{"formula": "tetragonal TaAgZnIn", "sg": "P4mm", "case": "using the ZrAgZnIn cell parameters", "xc": "HISS", "lowest optical phonon frequency at Γ (imaginary shown as negative) [1/cm]": 68.57}
{"formula": "tetragonal CoAl₄", "sg": "I4/m", "xc": "PBEsol", "density of electronic states g(E) within roughly 0.2 eV on either side of the Fermi level [states/eV per atom]": 0.475, "Hill shear modulus [GPa]": 42.78, "VRH Young's modulus [GPa]": 114.9, "stiffness matrix element C11 [GPa]": 192.6, "stiffness matrix element C12 [GPa]": 85.14, "stiffness matrix element C13 [GPa]": 85.50}
{"formula": "rhombohedral ordered SnS₀.₃₇₅Se₀.₁₂₅Te₀.₅", "sg": "R3̄m", "xc": "r2SCAN+rVV10", "remark": "doubtful: it includes the strain energy of another functional's geometry", "formation energy [eV/atom]": -0.36}
{"formula": "tetragonal ordered Hg₀.₅Cd₀.₅C₂N₂S₂", "sg": "I4̄", "case": "uniaxial strain ε = +1.5% along [100]", "xc": "SCAN0", "calculated band gap E_g [eV]": 4.43, "expt.": "unstrained Hg0.5Cd0.5C2N2S2 (I-4): band gap = 3.27 eV"}
{"formula": "monoclinic SbVO₄", "sg": "C2", "xc": "PBEsol", "volume per atom [Å³/atom]": 16.4}
{"formula": "rhombohedral Co₂NiCu₃Sn₆", "sg": "R3̄", "case": "at 8 GPa", "xc": "r2SCAN+SOC", "density of electronic states g(E) within roughly 0.4 eV on either side of the Fermi level [states/eV per atom]": 0.487}
{"formula": "MgHg3Te4", "sg": "P-4m2", "xc": "r²SCAN", "formation energy [eV/atom]": -0.41}
{"formula": "LaNi", "sg": "Cmcm", "xc": "PET-MAD-S 1.6 (machine-learned potential)", "volume per atom [Å³/atom]": 22.2}
{"formula": "Rb2PdTeSe", "sg": "Imm2", "xc": "PET-OMat-S (machine-learned potential)", "compression modulus [GPa]": 23}
{"formula": "tetragonal NaAlTe₂", "sg": "I4̄2d", "xc": "PBEsol", "stiffness matrix element C44 [GPa]": 11.02}
{"formula": "YAu", "sg": "P63/mmc", "xc": "r²SCAN", "density of electronic states g(E) within roughly 0.2 eV on either side of the Fermi level [states/eV per atom]": 0.589}
{"formula": "trigonal Pb₃ZnS₃Se", "sg": "P3m1", "xc": "r²SCAN", "formation energy [eV/atom]": -0.57}
{"formula": "monoclinic aluminum vanadate", "sg": "P2/c", "xc": "HSE06", "calculated band gap E_g [eV]": 2.92}
{"formula": "monoclinic HfMoSn₂S₈", "sg": "C2/m", "xc": "HSE06", "volume per atom [Å³/atom]": 23.1}
{"formula": "MoRhCu2", "sg": "P4/mmm", "xc": "PET-MAD-S 1.6 (machine-learned potential)", "remark": "doubtful: the cell is unstable against strain in DFT", "Hill shear modulus [GPa]": 36.25, "VRH Young's modulus [GPa]": 102.0, "stiffness matrix element C11 [GPa]": 240.7, "stiffness matrix element C12 [GPa]": 221.5, "stiffness matrix element C13 [GPa]": 145.7, "stiffness matrix element C33 [GPa]": 190.4}
{"formula": "monoclinic La₃Lu₃Bi₂O₆", "sg": "Cm", "xc": "r²SCAN", "La–neighbour distance averaged over the 4 closest atoms [Å]": 2.431, "Lu–neighbour distance averaged over the 4 closest atoms [Å]": 2.260}
{"formula": "tetragonal yttrium platinum borocarbide", "sg": "I4/mmm", "xc": "MS2", "density of electronic states g(E) within roughly 0.2 eV on either side of the Fermi level [states/eV per atom]": 0.324}
{"formula": "tetragonal Ti₃Au", "sg": "P4/mmm", "case": "(001) in-plane biaxial strain of +2%, no out-of-plane cell relaxation", "xc": "PBEsol+DMFT", "maximum long-time d-shell magnetic moment in the paramagnetic phase [μ_B]": 0.221, "maximum short-time (τ = 0) d-shell moment [μ_B]": 1.690, "m*/m_band": 1.233}
{"formula": "orthorhombic SrPb₂Te₃", "sg": "Immm", "xc": "PBEsol", "volume per atom [Å³/atom]": 34.5}
{"formula": "monoclinic ZrW₂SSe₅", "sg": "Cm", "xc": "GFN1-xTB (tight binding)", "compression modulus [GPa]": 49}
{"formula": "orthorhombic Sn₆SiS₆O₂", "sg": "Imm2", "xc": "r2SCAN+rVV10", "volume per atom [Å³/atom]": 24.7}
{"formula": "AlPt", "sg": "Pmma", "case": "on the lattice of CoPt", "xc": "r²SCAN", "density of electronic states g(E) within roughly 0.4 eV on either side of the Fermi level [states/eV per atom]": 0.255, "maximum phonon frequency at Γ (simulation cell) [1/cm]": 372.7}
{"formula": "Ga2GeTe", "sg": "I-42d", "xc": "PBEsol", "stiffness matrix element C33 [GPa]": 81.34, "stiffness matrix element C44 [GPa]": 38.12, "Voigt-Reuss-Hill Poisson ratio ν_VRH": 0.255, "longitudinal sound speed in the polycrystalline material [km s⁻¹]": 4.135, "shear sound speed (polycrystalline) [km s⁻¹]": 2.372, "elastic Debye temperature θ_D [K]": 263.9}
{"formula": "N3SO2F", "sg": "Cc", "case": "at 0.5 GPa", "xc": "PET-OMAD-S+D3(BJ) (machine-learned potential)", "lowest optical phonon frequency at Γ (imaginary shown as negative) [1/cm]": 47.24}
{"formula": "hexagonal CsAcO₂", "sg": "P6₃/mmc", "xc": "SevenNet-l3i5+D3(BJ) (machine-learned potential)", "lowest optical phonon frequency at Γ (imaginary shown as negative) [1/cm]": 25.94}
{"formula": "Mg2CdSc6Ga3", "sg": "Cmmm", "xc": "PBEsol", "formation energy [eV/atom]": -0.41}
{"formula": "monoclinic Zr₂PbGeS₆Se₂", "sg": "Cm", "xc": "rVV10", "calculated band gap E_g [eV]": 0.54}
{"formula": "hexagonal Ba₂AgAuAs₂", "sg": "P6̄m2", "xc": "r²SCAN", "formation energy [eV/atom]": -1.02}
{"formula": "tetragonal CdLa₃Y₂", "sg": "P4/mmm", "xc": "mBEEF", "density of electronic states g(E) within roughly 0.2 eV on either side of the Fermi level [states/eV per atom]": 1.415}
{"formula": "Fr2K6Te3Se", "sg": "Fmm2", "case": "on the lattice of Fr2Rb6Te3Se", "xc": "r²SCAN", "calculated direct gap E_g,dir [eV]": 1.957}
{"formula": "trigonal Ti₂MoS₅Se", "sg": "P3m1", "xc": "rVV10", "lowest optical phonon frequency at Γ (imaginary shown as negative) [1/cm]": 29.61}
{"formula": "tetragonal HfCuAg", "sg": "I4mm", "xc": "PET-OMat-S (machine-learned potential)", "lowest optical phonon frequency at Γ (imaginary shown as negative) [1/cm]": 127.4}